In experiments on GaSb (phase not stated), the bulk modulus is 56.4 GPa (298 K, cubic, from single-crystal elastic constants). Within r2SCAN meta-GGA, 2H-gallium antimonide is found to have a bulk elastic modulus of 54 GPa. BiO3Ti in Pm-3m, cubic was studied in DFT (PBEsol), where its bulk elastic modulus equals 194 GPa. Within DFT (PBE), ordered InP0.75Sb0.25 in P3m1, trigonal is found to have a bulk elastic modulus of 51 GPa. silicon diselenide in P3_221, trigonal was studied in DFT (PBEsol), where its bulk elastic modulus equals 28 GPa. Within vdW-DF2, HgPbSe2 in P4/mmm, tetragonal is found to have a bulk elastic modulus of 39 GPa. Within MACE-MPA-0 (machine-learned potential), Ge4HfO8Sn in P2/m, monoclinic (remark: doubtful: it relaxed to a cell whose proportions differ from the given one's by over 8%) is found to have a bulk elastic modulus of 57 GPa. Experiment gives CsCaF3 (Pm-3m) a bulk modulus of 50.9 GPa (from measured elastic constants). fluoroperovskite cesium calcium fluoride was studied in DFT (PBEsol), where its bulk elastic modulus equals 54 GPa. Within MACE-MPA-0 (machine-learned potential), Pd5Re3 in Pmm2, orthorhombic is found to have a bulk elastic modulus of 223 GPa. Within SevenNet-0 (machine-learned potential), TiWN in P3m1 is found to have a bulk elastic modulus of 284 GPa. rubidium magnesium fluoride in Pm-3m, cubic (on the lattice of KMgF3) was studied in PET-MAD-S 1.6 (machine-learned potential), where its bulk elastic modulus equals 102 GPa. Cu2HfSi4Y in P4mm, tetragonal was studied in PET-MAD-S 1.6 (machine-learned potential), where its bulk elastic modulus equals 112 GPa. Measurements on ZnSe (F-43m) find a bulk modulus of 62.5 GPa. zinc-blende ZnSe in F-43m was studied in DFT (PBEsol), where its bulk elastic modulus equals 65 GPa.